Computed values

r2SCAN meta-GGA gives AuLiGa (F-43m) a mean atomic volume of 18.3 A^3/atom.
SevenNet-l3i5 (machine-learned potential) gives orthorhombic K2PbPCl (Cmmm, #65) (remark: doubtful: it relaxed to a cell whose proportions differ from the given one's by over 8%) a mean atomic volume of 34.9 A^3/atom.
GGA-PBE gives tetragonal NbV5Ga2 (P-4m2, #115) a mean atomic volume of 14.4 A^3/atom.
r2SCAN meta-GGA predicts that monoclinic HfZrO4 (Pc, #7) has a mean atomic volume of 11.2 A^3/atom.
GFN1-xTB (tight binding) predicts that monoclinic Ga4Al2P3SbAs2 (Cm, #8) has a mean atomic volume of 23.3 A^3/atom.
Measurements on PbFBr (P4/nmm) find a volume of 22.10 Å³/atom (diffraction). vdW-DF predicts that tetragonal PbFBr (P4/nmm, #129) has a mean atomic volume of 24.9 A^3/atom.
GGA-PBEsol gives orthorhombic Mg2Cr2P2BrCl (Cmm2, #35) a mean atomic volume of 23.3 A^3/atom.
PET-MAD-S 1.6 (machine-learned potential) predicts that orthorhombic AlGa3As2P2 (Cmm2, #35) has a mean atomic volume of 21.6 A^3/atom.